r2SCAN+D4 run on Ca2CdTe3 (P-3m1), on the lattice of Ca2MgTe3 finished: ε(0) = 17
LDA run on AuTlBr4 (C2/m) finished: frequency of the lowest Γ-point optical mode (negative values denote imaginary frequencies) = 33.89 cm^-1
r2SCAN+D3(BJ) run on Y2CBr2 (R-3m) (remark: without LO-TO splitting) finished: highest optical phonon frequency at Γ = 516 cm^-1
PET-OMat-S (machine-learned potential) run on Mg4PdGa (I422) finished: volume = 20 Å3/atom
PBEsol run on LiAl2BiO6 (R3) (remark: doubtful) finished: average high-frequency dielectric constant = 4.951, isotropically averaged refractive index n(λ → ∞) = 2.225
BEEF-vdW run on Y4AsP2Se (P2/m) finished: volume = 24 Å3/atom
PBEsol run on Al4PNSb2 (P-4m2) finished: density of electronic states g(E) within roughly 0.2 eV on either side of the Fermi level = 0.116 states/eV per atom, GH = 29.69 GPa, polycrystalline Young's modulus (Hill) = 78.74 GPa, second-order elastic constant C11 = 117.3 GPa, second-order elastic constant C12 = 63.43 GPa, second-order elastic constant C13 = 59.31 GPa
OFR2 run on ScTaN2 (R3m) finished: volume = 11 Å3/atom
r2SCAN run on TiZrSnC (P6_3mc) finished: E_f = -0.8 eV atom⁻¹
MS2 run on RbYTe2 (R-3m), cell parameters taken from RbScTe2 finished: theoretical VBM–CBM gap = 1.2 eV
PBEsol run on Ge2PtS2Te (P3m1) finished: crystallographic density Dx = 7.619 g/cm3, nearest-neighbor distance averaged over all atoms = 2.623 Å, unit-cell parameter a = 3.864 Å, unit-cell parameter c = 8.969 Å, Pt-site bond length averaged over the 3 nearest neighbours = 2.558 Å
optB88-vdW run on Mg2CuInSe4 (Cm) finished: E_f = -0.9 eV atom⁻¹
r2SCAN run on CuNbAl2 (P4/mmm) finished: density of electronic states g(E) within roughly 0.2 eV on either side of the Fermi level = 0.258 states/eV per atom, mean magnitude of the group velocity on the Fermi surface = 6.062 10⁵ m/s, ħω_p (directional average) = 4.760 eV, in-plane Drude plasma frequency = 4.734 eV, ħω_p,c = 4.812 eV, bulk resistivity × MFP, directional mean = 17.12 10⁻¹⁶ Ω m²
rVV10 run on Ca2TeI2 (R-3m) finished: hole effective mass (harmonic mean over directions) = 0.546 mₑ, GH = 11.63 GPa, polycrystalline Young's modulus (Hill) = 29.53 GPa, second-order elastic constant C11 = 44.56 GPa, second-order elastic constant C12 = 12.71 GPa
PBEsol run on RuAgO3 (Pmmm) finished: Debye temperature from elastic wave velocities = 371.8 K
MACE-MPA-0 (machine-learned potential) run on CrMo2Ir6Zn3 (Cmmm) finished: transverse elastic wave velocity in the polycrystal = 2.757 km/s, Debye temperature from elastic wave velocities = 378.1 K
HSE06 run on Hf3TaPd2 (P4mm) finished: theoretical VBM–CBM gap = 0.0 eV
LDA run on Ta2Ru (P4/mmm) finished: E_f = -0.3 eV atom⁻¹
PET-OMat-S+D3(BJ) (machine-learned potential) run on MgCd2Hg2Te5 (R3m), under biaxial strain of -1% in the (0001) plane finished: frequency of the lowest Γ-point optical mode (negative values denote imaginary frequencies) = 14.57 cm^-1
PBEsol run on LaYZn2In2 (P-3m1) finished: second-order elastic constant C33 = 82.63 GPa, second-order elastic constant C44 = 51.52 GPa, ħω_p (directional average) = 3.537 eV, in-plane Drude plasma frequency = 3.957 eV, ħω_p,c = 2.493 eV, bulk resistivity × MFP, directional mean = 18.10 10⁻¹⁶ Ω m²
LDA run on ordered Ge0.75Si0.25 (P-4m2), P = 4 GPa (remark: doubtful: the gap is so narrow that the bands may be inverted) finished: hole effective mass (harmonic mean over directions) = 0.102 mₑ
WC run on ScW5 (Cmmm) finished: density of electronic states g(E) within roughly 0.2 eV on either side of the Fermi level = 0.629 states/eV per atom
SevenNet-0 (machine-learned potential) run on HfPtCu2 (P4/mmm) finished: GH = 43.36 GPa, polycrystalline Young's modulus (Hill) = 118.8 GPa, second-order elastic constant C11 = 260.2 GPa, second-order elastic constant C12 = 186.6 GPa, second-order elastic constant C13 = 111.2 GPa, second-order elastic constant C33 = 146.7 GPa
LDA run on ordered ZnS0.6Te0.4 (C2), uniaxial strain ε = -1.5% along [010] finished: volume = 22 Å3/atom
SevenNet-0 (machine-learned potential) run on CdIn2SnO6 (R3), uniaxial strain ε = -1.5% along [1-100] finished: volume = 13 Å3/atom
PET-OMat-S (machine-learned potential) run on Cr3Rh (Pm-3m) finished: volume = 12 Å3/atom
r2SCAN run on Hf3Au6Zn2Ga (Immm) finished: crystallographic density Dx = 15.10 g/cm3, nearest-neighbor distance averaged over all atoms = 2.819 Å, unit-cell parameter a = 4.589 Å, b lattice parameter = 6.675 Å, unit-cell parameter c = 13.78 Å, Au-site bond length averaged over the 8 nearest neighbours = 2.838 Å
PET-MAD-S 1.6 (machine-learned potential) run on Mg3Pb4S7 (R-3m) finished: bulk modulus K = 64 GPa
HSE06 run on B19′ NiTi, uniaxial strain ε = -2% along [100] finished: volume = 13 Å3/atom [expt.: unstrained NiTi (P21/m): volume 13.69 Å³/atom (diffraction)]
r2SCAN run on Ba2MgCdZn2Se6 (C2/m), +0.8% biaxial strain in the (010) plane finished: ΔE vs. the undeformed cell = 0.658 meV atom⁻¹, average in-plane stress (tensile positive) = 0.500 GPa
PBEsol run on MgGa2O3Se (P1) finished: bulk modulus K = 76 GPa
HSE06 run on YIr (P6_3/mmc) (remark: doubtful: it relaxed to a cell whose proportions differ from the given one's by over 8%) finished: frequency of the lowest Γ-point optical mode (negative values denote imaginary frequencies) = 72.29 cm^-1